DFT results

formula  symmetry  case  theory  remark  V/N [Å3/atom]  expt.
α-manganese sulfide  Fm-3m, #225  -  r²SCAN  not the ground state  18  volume 17.82 Å³/atom (diffraction)
AlNaSi  P4/nmm, #129  -  GGA-PBEsol  -  21  volume 21.03 Å³/atom (diffraction)
BaCuF4  Cmc21  -1% uniaxial strain along [100]  GGA-PBEsol  -  14  unstrained BaCuF4 (Cmc21): volume 14.46 Å³/atom (diffraction)
ZrHf5N6  C2/m, #12  -  MACE-MPA-0 (machine-learned potential)  -  12  -
Nd2HgSnO6  P4/mmm  -  MACE-MPA-0 (machine-learned potential)  -  15  -
ZrGe3Si2N8  Pm, #6  -  GGA-PBEsol  -  12  -
Ti3Nb2Cr3N8  Pm  +2.4% biaxial strain in the (010) plane  GGA-PBEsol  -  10  -
C14 Laves phase Co2Ta  -  no spin  GGA-PBE  -  13  Co2Ta (Fd-3m): volume 12.59 Å³/atom (diffraction)
B1 silver chloride  -  +1% biaxial strain in the (001) plane  PET-OMat-S (machine-learned potential)  -  22  unstrained AgCl (Fm-3m): volume 21.33 Å³/atom (diffraction)
CuRhCo6Ta4  Cm, #8  at 4.5 GPa  GGA-PBEsol  -  13  -
Cu5Ca  F-43m, #216  -  PBE+D4  -  14  -
AlBi3N4  P-43m, #215  -  revPBE  -  19  -
SnZrPb2O6  Amm2, #38  -  PET-OMAD-S (machine-learned potential)  -  14  -
In8TeS3Se4  P3m1, #156  -  PBE+D3(BJ)  -  29  -
rock-salt InN  Fm-3m  -  r²SCAN  -  13  InN (P63mc): volume 15.39 Å³/atom (diffraction)
molybdenum sulfide selenide  P-6m2, #187  -  PBE+D3(BJ)  -  18  -